With PBEsol+D3(BJ), we obtain for trigonal Se (ε_biax = -0.8% in the (10-10) plane) an average volume per atom of 22.2 Å³ per atom. Experimentally, unstrained Se (P3221) has a volume of 27.10 Å³/atom (diffraction). With PBE, we obtain for Zr4Mo5Mn3 (space group P63/mmc) an average volume per atom of 17.0 Å³ per atom. With PBE, we obtain for epsilon-Ag3Sn (ε_biax = +3% in the (010) plane) an average volume per atom of 20.0 Å³ per atom. Experimentally, unstrained Ag3Sn (Pmmn) has a volume of 18.49 Å³/atom (diffraction). With PBE+D3(BJ), we obtain for Mo2VReS8 (space group Pmm2) (+3% biaxial strain in the (010) plane) an average volume per atom of 17.5 Å³ per atom. With PET-OMat-S (machine-learned potential), we obtain for Zr2Nb2CN3 (space group I4/mmm) (at 10 GPa) an average volume per atom of 11.4 Å³ per atom. Calculations on intermetallic CoPd3Ni2 (space group C2/m, #12) with LDA yield an average volume per atom of 12.4 Å³ per atom. Calculations on Ga1 Ge2 In1 Te5 (space group R3m, #160) with rev-vdW-DF2 yield an average volume per atom of 28.4 Å³ per atom. With PBEsol, we obtain for Ba2 La1 O6 P1 (space group Fm-3m, #225) an average volume per atom of 13.7 Å³ per atom. With PBEsol, we obtain for intermetallic RuCo (space group Cm, #8) (-1.5% uniaxial strain parallel to [001]) an average volume per atom of 11.7 Å³ per atom. With r2SCAN, we obtain for CuBO2 (space group P21/c) an average volume per atom of 11.2 Å³ per atom. Calculations on As1 Co6 P1 (space group C2, #5) (ε_biax = -1% in the (010) plane) with PET-OMat-S (machine-learned potential) yield an average volume per atom of 11.2 Å³ per atom. With LDA, we obtain for wurtzite CdTe (space group P63mc, #186) an average volume per atom of 32.6 Å³ per atom. Experiment gives CdTe (F-43m) a volume of 34.01 Å³/atom (diffraction). With PBEsol, we obtain for Sc2InGaO6 (scandium indium gallium oxide) (space group R3, #146) an average volume per atom of 11.4 Å³ per atom. Calculations on Ge2 Si1 (space group I-4m2, #119) (ε_biax = +1% in the (110) plane) with PBEsol yield an average volume per atom of 22.2 Å³ per atom. Calculations on CaZn2 (space group Imma) with LDA yield an average volume per atom of 18.9 Å³ per atom. Calculations on wurtzite ZnSe (space group P63mc) with PBE yield an average volume per atom of 23.6 Å³ per atom. Measurements on it find a volume of 22.39 Å³/atom (diffraction). With PBE, we obtain for intermetallic Co3NiTi4 (space group Im-3m, #229) an average volume per atom of 13.4 Å³ per atom. Calculations on wurtzite AlP (space group P63mc) (+1% uniaxial strain along [1-100]) with PBEsol yield an average volume per atom of 20.6 Å³ per atom. With PET-OMat-S (machine-learned potential), we obtain for CrSb2 (chromium antimonide) (space group Pnnm, #58) (remark: doubtful: it relaxed to a cell whose proportions differ from the given one's by over 8%) an average volume per atom of 23.7 Å³ per atom. In the lab, it shows a volume of 22.59 Å³/atom (diffraction). Calculations on Ba2ZrPbO6 (space group P4/mmm) (+3% uniaxial strain along [001]) with PBEsol yield an average volume per atom of 15.4 Å³ per atom. With r2SCAN, we obtain for TiO2(B) (space group C2/m) an average volume per atom of 12.0 Å³ per atom. When TiO2 (P42/mnm) is measured, the volume is 10.39 Å³/atom (300 K, diffraction). With PBE, we obtain for O6 Pb1 Sn1 Sr1 Ti1 (space group R3m, #160) (+1.5% uniaxial strain parallel to [0001]) an average volume per atom of 13.3 Å³ per atom. With rev-vdW-DF2, we obtain for WMo3Te8 (tungsten molybdenum telluride) (space group Pmm2, #25) (ε_biax = +2% in the (010) plane) an average volume per atom of 26.5 Å³ per atom. Calculations on Mg5Zn3S8 (magnesium zinc sulfide) (space group R3m, #160) with MACE-MPA-0 (machine-learned potential) yield an average volume per atom of 17.5 Å³ per atom.